{"formula": "K2NiF4-type Ca2SiO4", "sg": "I4/mmm", "case": "+1% biaxial strain in the (100) plane", "experimental value": "unstrained Ca2SiO4 (P21/c): volume 12.36 Å³/atom (diffraction)", "xc": "HSE06", "cell volume per atom [Å³/atom]": 10.7}
{"formula": "YScAu2Ge2", "sg": "P3m1", "case": "+1.6% biaxial strain in the (0001) plane", "xc": "r2SCAN", "cell volume per atom [Å³/atom]": 20.1}
{"formula": "Sr2ScSbO6", "sg": "C2/m", "xc": "HSE06", "cell volume per atom [Å³/atom]": 13.0}
{"formula": "LaB2C2", "sg": "P4/mbm", "experimental value": "volume 11.55 Å³/atom (diffraction)", "xc": "MACE-MPA-0 (machine-learned potential)", "cell volume per atom [Å³/atom]": 11.5}
{"formula": "ScPd2Ag", "sg": "P4/mmm", "xc": "r2SCAN", "cell volume per atom [Å³/atom]": 16.2}
{"formula": "Hf3Sb2", "sg": "R-3m", "xc": "LDA", "cell volume per atom [Å³/atom]": 22.7}
{"formula": "ordered Ti2Se0.5S0.5", "sg": "P-6m2", "xc": "revTPSS", "cell volume per atom [Å³/atom]": 16.5}
{"formula": "Y10PN", "sg": "P2/m", "xc": "optB88-vdW", "cell volume per atom [Å³/atom]": 28.4}
{"formula": "GaAl3Sb4", "sg": "R3m", "xc": "HSE06", "cell volume per atom [Å³/atom]": 29.3}
{"formula": "GeN", "sg": "Pnnm", "xc": "PET-OMat-S (machine-learned potential)", "cell volume per atom [Å³/atom]": 15.0}
{"formula": "ordered BaAgI0.5Br2.5", "sg": "Cm", "xc": "PBEsol", "cell volume per atom [Å³/atom]": 33.6}
{"formula": "BeTe", "sg": "Fm-3m", "xc": "MACE-MPA-0 (machine-learned potential)", "cell volume per atom [Å³/atom]": 18.7}
{"formula": "Fe2CoIr6", "sg": "P-31m", "xc": "PET-OMat-S (machine-learned potential)", "cell volume per atom [Å³/atom]": 13.7}
{"formula": "AgSi", "sg": "Immm", "xc": "MS-PBEl", "cell volume per atom [Å³/atom]": 17.4}
{"formula": "La3CuSnSe7", "sg": "P63", "case": "-3% uniaxial strain along [11-20]", "xc": "PBEsol", "cell volume per atom [Å³/atom]": 25.1}
{"formula": "Sc2YAl2N5", "sg": "R3m", "case": "-1.5% biaxial strain in the (0001) plane", "xc": "PET-OMat-S+D3(BJ) (machine-learned potential)", "cell volume per atom [Å³/atom]": 10.4}
{"formula": "TiCrRu5Ir", "sg": "Amm2", "case": "at 16 GPa", "xc": "HSE06", "cell volume per atom [Å³/atom]": 12.8}
{"formula": "Hg3SnSeTe3", "sg": "P4/mmm", "xc": "OFR2", "cell volume per atom [Å³/atom]": 27.2}
{"formula": "ordered TiTa0.5Nb0.5C2", "sg": "P4mm", "xc": "LDA", "cell volume per atom [Å³/atom]": 10.3}
{"formula": "HfRu2In", "sg": "Fm-3m", "xc": "r2SCAN", "cell volume per atom [Å³/atom]": 16.6}
{"formula": "β-HgS", "sg": "F-43m", "case": "+1% uniaxial strain along [001]", "experimental value": "unstrained HgS (F-43m): volume 25.05 Å³/atom (diffraction)", "xc": "BLYP", "cell volume per atom [Å³/atom]": 29.1}
{"formula": "BAlAs2", "sg": "Pmm2", "case": "+3% biaxial strain in the (001) plane", "xc": "PET-OMat-S+D3(BJ) (machine-learned potential)", "cell volume per atom [Å³/atom]": 18.4}
{"formula": "Rb2VF4", "sg": "I4/mmm", "case": "+1% biaxial strain in the (001) plane", "xc": "MACE-MPA-0+D3(BJ) (machine-learned potential)", "cell volume per atom [Å³/atom]": 18.1}
{"formula": "Fe3GaAl2", "sg": "P4/mmm", "xc": "r2SCAN", "remark": "doubtful: it relaxed to a cell whose proportions differ from the given one's by over 8%", "cell volume per atom [Å³/atom]": 12.6}
{"formula": "NiCN2", "sg": "R-3m", "case": "-4.5% biaxial strain in the (0001) plane", "experimental value": "unstrained NiCN2 (P63/mmc): volume 9.98 Å³/atom (293 K, diffraction)", "xc": "r2SCAN+rVV10", "cell volume per atom [Å³/atom]": 9.0}
{"formula": "MgCd2HgTe4", "sg": "P-42m", "xc": "LDA", "cell volume per atom [Å³/atom]": 33.1}
{"formula": "Sc2SiGeO7", "sg": "Cm", "xc": "PET-OMat-S (machine-learned potential)", "cell volume per atom [Å³/atom]": 12.3}
{"formula": "BaCu2SiS4", "sg": "I-42m", "xc": "PET-MAD-S 1.6 (machine-learned potential)", "cell volume per atom [Å³/atom]": 20.7}
{"formula": "Ga2Al2N3Sb", "sg": "Cmm2", "xc": "HSE06", "cell volume per atom [Å³/atom]": 14.5}
{"formula": "BeGeN2", "sg": "I-42d", "case": "+0.8% biaxial strain in the (100) plane", "xc": "r2SCAN", "cell volume per atom [Å³/atom]": 9.3}
{"formula": "Be3Cd3S5Se", "sg": "P3m1", "xc": "r2SCAN", "cell volume per atom [Å³/atom]": 20.1}
{"formula": "La2Ge2Se", "sg": "R-3m", "case": "at 8 GPa", "xc": "PBEsol", "cell volume per atom [Å³/atom]": 22.8}